Simulation summary

PET-OMat-S (machine-learned potential) predicts that WNbO4 [P-42_1m, tetragonal] (remark: doubtful: it relaxed to a cell whose proportions differ from the given one's by over 8%) has an elastic constant C44 of 59.52 GPa, a Poisson's ratio (Hill average) of 0.342, a longitudinal speed of sound in a polycrystal of 6.219 km/s, a transverse speed of sound in a polycrystal of 3.045 km/s and an elastic Debye temperature of 437.1 K.
HSE06 hybrid DFT gives Sc2Ge2Te5 [P-3m1, trigonal] ((0001)-plane biaxial strain: -2.4%) a calculated smallest direct gap of 1.045 eV.
r2SCAN meta-GGA predicts that Sr3HfTiO7 [I4mm, tetragonal] has a mean electron effective mass of 0.72 m_e.
PBE+U gives Sr3CaMn2O8 [P4mm, tetragonal] a formation energy of -2.7 eV/atom.
GGA-PBE predicts that Ti2HfC3 [I4/mmm, tetragonal] has a formation energy of -0.9 eV/atom.
DFT-LDA predicts that RhAgCd2 [Fm-3m, cubic] (constrained to the AuAgCd2 lattice) has a lowest optical phonon at the zone centre (negative if imaginary) of 104.9 cm⁻¹.
B3LYP predicts that gallium phosphide [F-43m, cubic] (constrained to the GaAs lattice) has a calculated band gap of 2.0 eV. Experiment gives unstrained GaP (F-43m) a band gap of 2.26 eV (approximate).
r2SCAN meta-GGA predicts that rutile-type zirconium dioxide (remark: doubtful: it includes the strain energy of another functional's geometry) has a formation energy of -3.7 eV/atom. In experiments on ZrO2 (phase not stated), the formation enthalpy is -260 kcal/mol.
GGA-PBEsol predicts that InGaAlP3 [Imm2, orthorhombic] has a lowest optical phonon at the zone centre (negative if imaginary) of 73.57 cm⁻¹.
r2SCAN meta-GGA predicts that Ga3ScO6 [R-3] (R-3 order with 50% unlike pairs) has a formation energy of -2.5 eV/atom.
GGA-PBEsol gives MoZrS4 [Cmmm, orthorhombic] (external pressure of 3 GPa) a calculated band gap of 0.0 eV.
CHGNet 0.3.0 (machine-learned potential) predicts that rhenium ditelluride [Pa-3, cubic] ((110)-plane biaxial strain: -1.6%) has a volume of 23 Å³/atom.
GGA-PBEsol gives CSi7 [P-4m2, tetragonal] an elastic constant C33 of 182.9 GPa, an elastic constant C44 of 79.85 GPa, a Poisson's ratio (Hill average) of 0.247, a Vickers hardness (empirical estimate) of 9.906 GPa, a longitudinal speed of sound in a polycrystal of 8.839 km/s and a transverse speed of sound in a polycrystal of 5.121 km/s.
BLYP gives NaAgF2 [P4/mmm, tetragonal] a mean electron effective mass of 0.47 m_e.
r2SCAN meta-GGA predicts that Si2GeP4 [P2_1/m, monoclinic] ([001] axis strained uniaxially by +1.5%) has a lattice constant a of 9.734 Å, a lattice constant b of 3.682 Å, a lattice constant c of 9.975 Å, a density of 2.701 g/cm³, a mean distance to the nearest neighbour of 2.249 Å and a shortest distance from Ge to its first shell of neighbours of 2.318 Å.
GGA-PBE predicts that Hf2CN [C2, monoclinic] has a lattice constant a of 5.634 Å, a lattice constant b of 9.759 Å, a lattice constant c of 5.634 Å, a density of 13.07 g/cm³, a mean distance to the nearest neighbour of 2.286 Å and a β of the conventional cell of 109.5 °.
PET-OMat-S (machine-learned potential) predicts that Ti2CoAl [P4/mmm, tetragonal] has a volume of 15 Å³/atom.
PBEsol+U predicts that HCoO2 [Pnnm] has a calculated smallest direct gap of 2.395 eV.
GGA-PBEsol gives PbCdTe2 [P4/mmm, tetragonal] (remark: doubtful) a density of states within about 0.2 eV of the Fermi level of 0.235 states/eV per atom.
optB88-vdW gives MnFeNi [P3m1] (-2.25% uniaxial strain along [0001]) a volume of 10 Å³/atom.
HSE03 gives In5GaAsP2Sb3 [Pm, monoclinic] (remark: doubtful: the step to a band edge, which was taken from another method's bands, may not hold here) a calculated band gap of 0.0 eV.
GGA-PBE predicts that an atomically thin sheet of CoClBr has a net magnetic moment of 1.0 μB/atom.
HSE06@PBE gives an atomically thin sheet of InGaSSe (-0.75% in-plane biaxial strain) (remark: doubtful) an electron affinity of 3.9 eV.
GGA-PBE predicts that Sn2GeSiO8 [Imm2, orthorhombic] has a lattice constant a of 6.523 Å, a lattice constant b of 6.558 Å, a lattice constant c of 6.044 Å, a density of 5.987 g/cm³, a mean distance to the nearest neighbour of 1.876 Å and a shortest distance from Si to its first shell of neighbours of 1.773 Å.
PET-OMat-S (machine-learned potential) gives PdVSi2 [Pmc2_1, orthorhombic] a volume of 14 Å³/atom.
GGA-PBE gives hafnium silicate [Ima2, orthorhombic] a volume of 25 Å³/atom. Experimentally, HfSiO4 (I41/amd) has a volume of 10.73 Å³/atom (diffraction).
PET-OMat-S (machine-learned potential) gives InGa3AlN5 [R3m, rhombohedral] an elastic Debye temperature of 580.9 K.
GGA-PBEsol predicts that MnTaO2S2 [Pm, monoclinic] (external pressure of 8 GPa) has a density of states within about 0.2 eV of the Fermi level of 0.467 states/eV per atom, a spin polarisation near the Fermi level of -4.52 % and a largest spin moment on one atom of 2.833 μB.
GGA-PBE predicts that NiSnAs2 [R3m, rhombohedral] ([11-20] axis strained uniaxially by +1%) has a lattice constant a of 3.983 Å, a lattice constant c of 20.41 Å, a density of 5.768 g/cm³, a mean distance to the nearest neighbour of 2.411 Å, a shortest distance from Ni to its first shell of neighbours of 2.315 Å and a longest distance from Ni to its first shell of neighbours of 2.356 Å.
Tersoff (force field) predicts that 2H-SiGe ([11-20] axis strained uniaxially by +2.4%) has a volume of 22 Å³/atom.
revPBE gives an atomically thin sheet of HgZnCl4 (+3% in-plane uniaxial strain perpendicular to the shortest lattice vector) an electron affinity of 5.0 eV.
GW (G0W0 from PBEsol) gives hexagonal gallium nitride (uniaxially strained by +2.4% along [1-100], zero transverse strain) a calculated smallest direct gap of 2.827 eV. As measured, unstrained GaN (P63mc) has a band gap of 3.39 eV (300 K).